DFT results

1. Hf3Cu [P4/mmm]: PET-OMat-S (machine-learned potential) lowest optical phonon at the zone centre (negative if imaginary) 88.06 cm⁻¹
2. AgCrTiS4 [P2/m], Ni_Cr defect, 1 in 4: r2SCAN+rVV10 substitution energy 1.99 eV
3. InSnVBr6 [P312]: HSE06 computed widest gap near the Fermi level 2.165 eV, largest spin moment on one atom 2.564 μB
4. AgAl5 [P-3m1], (10-10) facet, 5.0 Å film: PBEsol surface energy 0.97 J/m2
5. Ag2CdSiS4 [Pmn21], vanadium replacing silver, 1 in 8: TPSSh (remark: doubtful: the moment doesn't fit the electron count, so bands are partly filled on this k-mesh) computed widest gap near the Fermi level 0.484 eV, computed gap between filled and empty levels 0.000 eV, net spin moment of the cell 3.75 μB, largest spin moment on one atom 2.795 μB; vs measured: undoped Ag2CdSiS4 (Pmn21): band gap 2.56 eV (powder, diffuse reflectance)
6. Hf6CuTe2, slab model of the (10-10) surface, about 13 Å thick (on the ordered crystal's own axes): HSE06 computed band gap 0.00 eV
7. InAuCuBi [P3m1], (11-20) surface, 8.7 Å film: MS-PBEl density of states within about 0.2 eV of the Fermi level 0.548 states/eV per atom
8. RhPd2Cu5 [I4/mmm]: r²SCAN volume 12.7 Å³/atom
9. SrAg4Ge2 [Cmmm], (100) surface, 4.4 Å film: r²SCAN work function 3.52 eV
10. Co2NiCu5 [Pmm2], neutral Cu vacancy (site 1 of 5), 32-atom cell, from the pure elements: BEEF-vdW (remark: doubtful: it includes the strain energy of another functional's geometry) defect formation energy 0.70 eV
11. Nb6FeSn2 [P31m], Cd_Sn defect, 1 in 6: optB88-vdW (remark: doubtful: it includes the strain energy of another functional's geometry) substitution energy 1.00 eV
12. KBiSSe [R3m], (11-20) facet, 4.2 Å film: r²SCAN computed band gap 2.53 eV